We ran PBE on a (100) slab of Cu<sub>2</sub>Zn [C2/m] (7.9 Å film) and found that its near-Fermi-level density of states (DOS, window half-width ≈ 0.2 eV) is 0.271 states/eV per atom.
When CaBe2As2 [P-3m1] is calculated with LDA, the theoretical widest band gap in the vicinity of the Fermi level is 0.588 eV and the theoretical electronic gap between occupied and empty levels is 0.588 eV.
When a 2D sheet of Cr<sub>3</sub>PtSe<sub>8</sub> is calculated with PBE, the near-Fermi-level density of states (DOS, window half-width ≈ 0.4 eV) is 0.595 states/eV per atom, the spin polarization near the Fermi level is 66.69 % and the highest spin moment of any atom is 2.453 μB.
We ran PBE+U on V<sub>As</sub><sup>0</sup> in LiCrAsBr [P3m1] (36-atom cell) and found that its theoretical electronic gap between occupied and empty levels is 0.184 eV.
We ran LDA on Zn<sub>In</sub> (site 2 of 4) in ordered In<sub>0.5</sub>Ga<sub>0.375</sub>Al<sub>0.125</sub>N [P3m1] (1 in 12) (remark: doubtful) and found that its cell spin magnetic moment is 0.000 μB and its highest spin moment of any atom is 0.000 μB.
When a neutral P vacancy (next to 4 Al) in GaAlP2 [P-4m2] (32-atom cell, from the pure elements) is calculated with LDA, the formation energy E<sub>f</sub> is 4.09 eV.
We ran PBE on Al<sub>Fe</sub> (site 1 of 4) in NiFe [P4mm] (12.5% Al) and found that its near-Fermi-level density of states (DOS, window half-width ≈ 0.4 eV) is 0.900 states/eV per atom, its spin polarization near the Fermi level is -42.99 %, its cell spin magnetic moment is 22.08 μB and its highest spin moment of any atom is 2.660 μB.
We ran HSE06@PBE on the (001) surface of BiPO4 [Cmcm] (14.4 Å film) and found that its theoretical band gap is 5.31 eV. As measured, BiPO4 (P21/c) has an optical gap of 3.8 eV (from a Tauc plot for an indirect gap, at an unstated temperature, by diffuse reflectance, on a powder).
When PtPdSi [P-62m] is calculated with PBE, the unit cell dimension a is 6.461 angstrom, the c-axis length is 3.662 angstrom, the crystallographic density D<sub>x</sub> is 12.40 g cm⁻³, the mean distance to the closest neighbouring atom is 2.458 angstrom and the shortest interatomic distance is 2.395 angstrom.
We ran revPBE on the (100) surface of Nb2AsP [Imm2] (10.2 Å film) and found that its near-Fermi-level density of states (DOS, window half-width ≈ 0.2 eV) is 0.609 states/eV per atom.
When ordered In<sub>0.5</sub>Al<sub>1.5</sub>O<sub>3</sub> [R3] is calculated with PBEsol, the unit cell dimension a is 4.963 angstrom and the c-axis length is 13.32 angstrom.
We ran PBE on the (001) surface of Ag [Fm-3m] (12.2 Å film) (remark: doubtful: it includes the strain energy of another functional's geometry) and found that its surface formation energy is 0.91 J/m2. Measurements on Ag (Fm-3m) find a mean surface energy of 1.14 J/m² (crystal-vapour).
When a (11-20) slab of ZnSiP<sub>2</sub> [R3m] (7.5 Å film) is calculated with PBEsol, the ionization potential (IP) is 5.33 eV.
We ran PBEsol on a (100) slab of tetragonal HfO<sub>2</sub> (3.6 Å film) and found that its electron affinity is 2.26 eV. Experimentally, HfO2 (phase not stated) has an electron affinity of 2.7 eV.
We ran PBE on a (11-20) slab of Li<sub>2</sub>SbNbO<sub>6</sub> [R-3] (10.4 Å film) and found that its electron affinity is 5.02 eV.
When V<sub>N</sub><sup>0</sup> (next to 3 In and 3 Sc) in Sc<sub>2</sub>InN<sub>3</sub> [P-3m1] (24-atom cell, from the pure elements) is calculated with PET-MAD-S 1.6 (machine-learned potential), the formation energy E<sub>f</sub> is 2.62 eV.
When MgMo4Al [C2/m] is calculated with PBE, the near-Fermi-level density of states (DOS, window half-width ≈ 0.4 eV) is 0.738 states/eV per atom.
We ran PBEsol on I substituting for S in Cd2SSe [P-4m2] (under +3% of biaxial strain in the (001) plane, 1 in 8) (remark: doubtful) and found that its substitution energy is 0.63 eV.
When a (101) slab of TaP<sub>4</sub> [P4/mmm] (8.1 Å film) is calculated with r2SCAN, the WF is 4.69 eV.
We ran HSE06 on a sheet of CrBr3 and found that its net magnetization is 0.75 μ_B/atom.
We ran HSE06@PBE on a (11-20) slab of GaBN<sub>2</sub> [R3m] (8.6 Å film) and found that its ionization potential (IP) is 6.11 eV.
We ran PBEsol on a (110) slab of zincblende HgSe (15.5 Å film) and found that its ionization potential (IP) is 5.32 eV. In experiments on HgSe (F-43m), the ionisation energy is 5.8 eV (photoelectric threshold).
We ran WC on a (111)-cut slab of PtSn<sub>2</sub> (about 11 Å thick) and found that its near-Fermi-level density of states (DOS, window half-width ≈ 0.2 eV) is 0.412 states/eV per atom.
We ran vdW-DF-cx on a (10-10) slab of Pt<sub>2</sub>Al<sub>3</sub> [P-3m1] (3.6 Å film) and found that its near-Fermi-level density of states (DOS, window half-width ≈ 0.2 eV) is 0.534 states/eV per atom.
We ran PBE on a (100) slab of B<sub>3</sub>N<sub>2</sub>As [C2/m] (10.8 Å film) and found that its mean distance to the closest neighbouring atom is 1.595 angstrom, its film thickness measured between the outermost atomic centers is 9.020 angstrom and its shortest interatomic distance is 1.442 angstrom.
We ran PBEsol on a (10-10) slab of In [P6<sub>3</sub>/mmc] (11.4 Å film) and found that its WF is 3.96 eV. Measurements on In (tetragonal, In type, I4/mmm) find a work function of 4.08 eV.
We ran LDA on a 2D sheet of ordered GaSe<sub>0.5</sub>S<sub>0.5</sub> [P3m1] (1 layer) (remark: doubtful) and found that its ionization potential (IP) is 6.38 eV.
We ran r2SCAN+D3(BJ) on P<sub>Si</sub> (site 1 of 4) in SnSi<sub>2</sub>C<sub>3</sub> [Cm] (1 in 8) and found that its substitution energy is 2.09 eV.
When B<sub>C</sub> in Ti<sub>2</sub>CN [R-3m] (1 in 7) is calculated with LDA, the near-Fermi-level density of states (DOS, window half-width ≈ 0.4 eV) is 0.300 states/eV per atom.
When Te<sub>P</sub> in wurtzite BP [P6<sub>3</sub>mc] (1 in 18) is calculated with GFN1-xTB (tight binding), the theoretical widest band gap in the vicinity of the Fermi level is 2.476 eV and the theoretical electronic gap between occupied and empty levels is 0.000 eV. Experiment gives undoped BP (zincblende, F-43m) a band gap of 2.1 eV (300 K).
When V<sub>W</sub><sup>0</sup> (next to 5 S and 1 Se) in a sheet of W<sub>2</sub>MoS<sub>5</sub>Se (27-atom cell) is calculated with r2SCAN, the theoretical widest band gap in the vicinity of the Fermi level is 0.582 eV and the theoretical electronic gap between occupied and empty levels is 0.169 eV.
We ran PBEsol on the (100) surface of CuV2O6 [P-1] (10.4 Å film) and found that its theoretical band gap is 0.43 eV.